DFT results

When Nb2O5 (phase not stated) at ambient pressure is measured, the density is 4.47 g/cm³ (given as specific gravity). Within r2SCAN meta-GGA, Nb2O5 (niobium(V) oxide) in I4/mmm (under 2 GPa) is found to have a lattice constant a of 5.228 Å, a lattice constant c of 9.512 Å, a density of 3.396 g/cm³ and a mean distance to the nearest neighbour of 1.899 Å.
Within HSE03, GeSn5O6 in P4mm is found to have a theoretical band gap of 0.54 eV.
Experiment gives SiO2 (amorphous, fused silica) a band gap of 9.0 eV (298 K). Within HSE06@PBE, β-tridymite silicon dioxide is found to have a theoretical band gap of 7.21 eV.
In experiments on K2CaC2O6 (R-3m), the volume is 13.80 Å³/atom (diffraction). K2CaC2O6 in R-3m was studied in MACE-MPA-0 (machine-learned potential), where its volume equals 14.6 Å³ per atom.
Within WC, Cu2AlN2I in I-4m2 is found to have a theoretical band gap of 0.00 eV.
Within DFT (PBEsol), ZrSiC2 in P63mc ((0001) in-plane biaxial strain of -3%) is found to have a strain normal to the (0001) plane of 1.564 %.
A free-standing 2D crystal of MoSe2 (molybdenum diselenide) (+1.2% in-plane uniaxial strain perpendicular to the shortest lattice vector) was studied in HSE03, where its theoretical smallest direct gap equals 1.836 eV.
Within HSE06@PBE, W2TeO9 in Cmmm (-1.2% [001] uniaxial strain) is found to have a theoretical band gap of 2.31 eV.